Calculated properties

r²SCAN+rVV10 gives Ca2C (space group Fm-3m) a volume per atom of 20.2 Å³/atom. DFT (r2SCAN) gives KMnCrSe$_2$ (space group P3m1, #156) a volume per atom of 24.5 Å³/atom. DFT-PBE gives Sr$_3$BrCl$_2$F$_3$ (space group Pmmn, #59) a volume per atom of 21.2 Å³/atom. DFT-PBEsol predicts that YNi$_4$Be (space group P6/mmm, #191) has a volume per atom of 12.5 Å³/atom. optB86b-vdW gives PdSi2Se5 (space group Cm) a volume per atom of 25.3 Å³/atom. DFT (r2SCAN) gives Cr$_3$ReO$_8$ (space group Cmmm, #65) a volume per atom of 10.0 Å³/atom. DFT (r2SCAN) predicts that Li$_3$GaAs$_2$ (space group Pn$\bar{3}$m, #224) has a volume per atom of 17.9 Å³/atom. HSEsol predicts that Cs$_2$Ba$_3$GeCl$_4$ (space group Cmmm, #65) has a volume per atom of 31.5 Å³/atom. r²SCAN+rVV10 predicts that zinc phosphorus triselenide (space group P$\bar{3}$1m, #162) has a volume per atom of 22.9 Å³/atom. r²SCAN+U+rVV10 gives TiCl2 (space group C2/c) a volume per atom of 22.8 Å³/atom. r²SCAN+rVV10 predicts that HfZr$_2$Se$_4$S$_2$ (space group P$\bar{3}$m1, #164) has a volume per atom of 24.5 Å³/atom. Experimentally, Bi2O3 (P-421c) has a volume of 16.88 Å³/atom (diffraction). DFT (r2SCAN) predicts that Bi2O3 (space group Pnma) has a volume per atom of 15.3 Å³/atom.